Calculated properties

ZnCr<sub>2</sub>Se<sub>4</sub> (zinc chromium selenide) (#227) | hybrid DFT (HSE06) | theoretical E<sub>g</sub> (direct) 1.32 eV; vs measured: band gap 1.3 eV (295 K, optical)
KNaAg<sub>2</sub>Cl<sub>4</sub> (potassium sodium silver chloride) (#65) | hybrid DFT (HSE06) | theoretical E<sub>g</sub> 2.92 eV
Na2PdO3 (C2/m) | the Bethe-Salpeter equation (on r2SCAN's bands) | total oscillator strength per unit volume of the lowest-energy bright exciton 0.17 per nm³ | E(S<sub>1</sub>) − E(T<sub>1</sub>) 427.7 meV | oscillator strength f of the lowest-energy bright exciton, maximized over light polarization 0.5 per nm³ | S<sub>1</sub> exciton binding energy (BSE) 0.932 eV | energy difference ΔE between the lowest bright exciton and the lowest singlet state 169 meV | E(first non-dark singlet) − E(S<sub>1</sub>) 0.000 meV
K<sub>34</sub>Cd<sub>5</sub>SiO<sub>24</sub> (#157) | hybrid DFT (HSE06) | theoretical E<sub>g</sub> 2.86 eV
O3-LiVO<sub>2</sub> | r2SCAN+U (remark: the magnetic order is undecided) | magnetic moment 0.00 μB per atom
SrSnF<sub>4</sub> (strontium tin fluoride) (#129) | r2SCAN+rVV10 | volume 17.6 Å³/atom
Rb<sub>2</sub>AlBiH<sub>2</sub> (rubidium aluminum bismuth hydride) (#44), gap: own, wavelength: 589, thickness: 500 | r2SCAN with independent particles and r2SCAN's gap | ion-clamped dielectric constant within the independent-particle approximation (IPA) 5.99
LaMgGa (P-62m) | DFT (r2SCAN) | magnetic moment 0.00 μB per atom